Computed values

| Formula | Space group | System | Functional | Remark | Highest optical phonon frequency at Γ [cm-1] | expt. |
|---|---|---|---|---|---|---|
| LaYAgZn | F-43m | - | PBEsol | without LO-TO splitting | 128 | - |
| Ba3Au2Zn2As4 | P-3m1, no. 164 | +3% [1-100] uniaxial strain, lateral dimensions fixed | PBEsol | without LO-TO splitting | 195 | - |
| CaHg2Zn2Te5 | R3m, no. 160 | - | PBEsol | without LO-TO splitting | 228 | - |
| 1T-PdSe2 | - | - | rev-vdW-DF2 | without LO-TO splitting | 220 | PdSe2 (orthorhombic puckered pentagonal layered, Pbca): highest zone-centre phonon = 271.5 cm⁻¹ (300 K, Raman) |
| Hg2Zn3S4Se | I-4m2, no. 119 | - | r2SCAN | without LO-TO splitting | 312 | - |
| TiPd2 | I4/mmm, no. 139 | uniaxial strain ∥ [001]: -1% | SOGGA11 | without LO-TO splitting | 197 | - |
| AgGa3As2S2 | P-4m2 | on the lattice of AgGa3As2Se2 | PBEsol | without LO-TO splitting | 301 | - |
| W6MoRh | Cmmm, no. 65 | - | PBEsol | without LO-TO splitting | 242 | - |